Simulation summary

1. K2Cu3Ge5O14 (space group P-1): DFT (r2SCAN) largest atomic spin magnetic moment 0.690 μB
2. MoCs2OBr5(100) surface (space group I4mm), film thickness 7.5 Å: hybrid DFT (HSE06) largest atomic spin magnetic moment 0.478 μB
3. NiCdRb2F6 (space group Fm-3m): B1WC (remark: not the ground state) largest atomic spin magnetic moment 1.750 μB
4. RhNiF6 (space group R-3): optB88-vdW largest atomic spin magnetic moment 1.704 μB
5. FeSrO6I (space group P312): AM05+U (remark: not the ground state) largest atomic spin magnetic moment 4.272 μB
6. BiNiO4(110) surface (space group I4_1md), film thickness 4.7 Å: WC largest atomic spin magnetic moment 0.697 μB
7. CrCuSrS3 (space group P2_1/m): PBEsol+U largest atomic spin magnetic moment 3.334 μB
8. Cs6Tl3Ti3Br17Cl (space group I4mm): DFT (r2SCAN) largest atomic spin magnetic moment 0.922 μB
9. CrTl2AgCl6 (space group C2/m): GAM largest atomic spin magnetic moment 3.136 μB
10. Sn4MnTe5(110) surface (space group I4), film thickness 6.9 Å: r2SCAN+rVV10 (remark: not the ground state) largest atomic spin magnetic moment 4.527 μB
11. orthorhombic CuGeO3 (space group Pmma), sheet, 1 layer: LDA+U (remark: not the ground state) largest atomic spin magnetic moment 0.638 μB
12. VPt3S4Se4, sheet: DFT (r2SCAN) largest atomic spin magnetic moment 1.271 μB
13. NiCo2AgF8, (010)-oriented slab, approximately 10 Å thick, indexed in the unit cell of the ordered structure: DFT-PBEsol (remark: not the ground state) largest atomic spin magnetic moment 2.833 μB
14. LiFePO4 (lithium iron phosphate) (space group Cmcm): TM largest atomic spin magnetic moment 3.611 μB [expt.: LiFePO4 (Pnma): ordered moment 4.09 μB (for Fe)]
15. NiBa2B2O6(100) surface (space group C2/m), film thickness 12.3 Å: N12-SX largest atomic spin magnetic moment 1.760 μB
16. ZrNiF6 (space group R-3): DFT-PBEsol largest atomic spin magnetic moment 1.682 μB
17. Pt2CuCa7O12 (space group C2): DFT-PBEsol largest atomic spin magnetic moment 0.545 μB
18. PtCo2, (001)-oriented slab, thickness ≈ 11 Å, Rh substituted for the outermost Co: DFT (LDA) largest atomic spin magnetic moment 1.661 μB
19. Li2NiO3 (space group C2/m), (010) surface, 8.4 Å film: DFT (r2SCAN) largest atomic spin magnetic moment 1.873 μB
20. TiCl3 (titanium trichloride) (space group C2/c): rMS-RPBEl largest atomic spin magnetic moment 0.874 μB
21. NpRu2Si2 (space group I4/mmm), (100) surface, 6.2 Å film: DFT (LDA) (remark: doubtful: the result may have an error that comes from the set-up or the analysis) largest atomic spin magnetic moment 3.513 μB
22. TiWHf2O8 (space group Pm), chlorine on the oxygen site (site 6 of 8), 1 in every 16 substituted: DFT (LDA) largest atomic spin magnetic moment 0.585 μB
23. wurtzite-derived Mg2PN3, yttrium on the magnesium site, 1 in every 16 substituted: HISS (remark: doubtful: differences from other cells or methods may come from unequal k-meshes, smearings or other settings) largest atomic spin magnetic moment 0.246 μB
24. ULiO3 (space group R3c): DFT (r2SCAN) largest atomic spin magnetic moment 1.095 μB
25. Ni2SiO4 (space group Fd-3m): r2SCAN+rVV10 largest atomic spin magnetic moment 1.657 μB [expt.: Ni2SiO4 (Pnma): ordered moment 2.03 μB (for Ni, 2 K, neutron powder diffraction)]
26. MnCO3 (manganese carbonate) (space group P2/c), (010)-oriented surface, film thickness 14.3 Å: DFT-PBEsol (remark: not the ground state) largest atomic spin magnetic moment 4.318 μB
27. Mn3O4 (manganese(II,III) oxide) (space group I4_1/a): LDA+U largest atomic spin magnetic moment 4.502 μB [expt.: Mn3O4 (hausmannite, I41/amd): ordered moment 3.05 μB (for Mn, 29 K, octahedral B site)]
28. Ni5O8(100) surface (space group C2/m), film thickness 4.5 Å: DFT (r2SCAN) (remark: not the ground state) largest atomic spin magnetic moment 1.440 μB
29. Cu2MnRb2Te4, (110)-oriented slab, about 8 Å thick, orientation given in the ordered crystal's axes, with sulfur in place of the outermost tellurium: DFT (LDA) largest atomic spin magnetic moment 3.387 μB
30. PuPt (space group Cmcm), (001) surface, 4.2 Å film: DFT (LDA) (remark: doubtful: differences from other cells or methods may come from unequal k-meshes, smearings or other settings) largest atomic spin magnetic moment 4.826 μB
31. MnPbMg2O6 (space group R3): DFT-PBEsol largest atomic spin magnetic moment 2.489 μB
32. ReNa2I6 (space group P-31m): hybrid DFT (HSE06) (remark: not the ground state) largest atomic spin magnetic moment 2.304 μB